DFT results

compound, symmetry, system, theory, remark, result, experiment
TiO2-II, No. 60, -, DFT (LDA), -, volume 9.9 A^3/atom, "TiO2 (P42/mnm): volume 10.39 Å³/atom (300 K, diffraction)"
pyrite-type PtSb2, Pa-3, -, DFT-PBE, -, DOS near E_F (about ±0.4 eV) 0.201 states/eV per atom, -
Si5C4Ge, Cm, "neutral C vacancy (site 1 of 2), 30-atom cell", DFT-r2SCAN, -, average displacement of first-nearest-neighbor atoms away from the defect site -0.119 Å; largest host-atom relaxation distance 0.512 Å, -
InAl2SbAs2, No. 44, "(100)-oriented surface, 6.3 Å slab", DFT-r2SCAN, -, average distance from each atom to its closest neighbor 2.525 Å; film thickness t from the outermost nuclear positions 5.100 Å; shortest interatomic distance d_min 2.445 Å, -
Cu7Au2Zn3, No. 150, -, DFT-PBEsol, doubtful: it includes the strain energy of another functional's geometry, ΔE_f -0.04 eV atom⁻¹, -
zinc-blende BeS, F-43m, "(110) surface, 15.5 Å film", DFT-PBE, -, calculated energy band gap 2.79 eV, bulk BeS (F-43m): band gap 5.5 eV
Ag3In, P-6m2, "(11-20) surface, 4.6 Å film", DFT-PBE, doubtful, DOS near E_F (about ±0.2 eV) 0.482 states/eV per atom, -
Ag, No. 12, "(100)-oriented surface, 10.3 Å slab", DFT-PBEsol, doubtful: it includes the strain energy of another functional's geometry, surface energy γ 1.15 J/m², Ag (Fm-3m): mean surface energy 1.14 J/m²
Li6CuAl, No. 187, -, PET-OMAD-S (machine-learned potential), -, bulk modulus 25 GPa, -
HfNb3O8, No. 166, "neutral Nb vacancy defect (VNb) (site 2 of 2), 36-atom supercell, referenced to the pure elements", MACE-MPA-0 (machine-learned potential), -, ΔE_f 0.25 eV, -
ordered Cd0.25Mg0.75S0.75Te0.25, No. 156, "neutral Cd-on-Mg antisite (CdMg) (next to 1 S and 3 Te), 32-atom supercell, referenced to the pure elements", DFT-r2SCAN, -, ΔE_f 1.26 eV, -
GeSb2Te4, -, freestanding sheet, DFT-PBEsol, doubtful, ionization energy 4.51 eV, -
LaAu, No. 63, -, DFT-r2SCAN, -, lattice constant a 3.989 Å; b-axis lattice constant 11.52 Å; c 4.815 Å, "a = 3.95, b = 11.2, c = 4.78 Å (on the paper's own axes)"
Ga2AlN2Sb, No. 8, -, MACE-MPA-0 (machine-learned potential), -, volume 18.0 A^3/atom, -
CaF2, Fm-3m, -, DFT-PBEsol, -, volume 13.3 A^3/atom, volume 13.59 Å³/atom (diffraction)
ordered Mg0.5Zn0.5O, No. 123, "(110)-oriented surface, 6.4 Å slab", revPBE, -, electron affinity (EA) 2.94 eV, -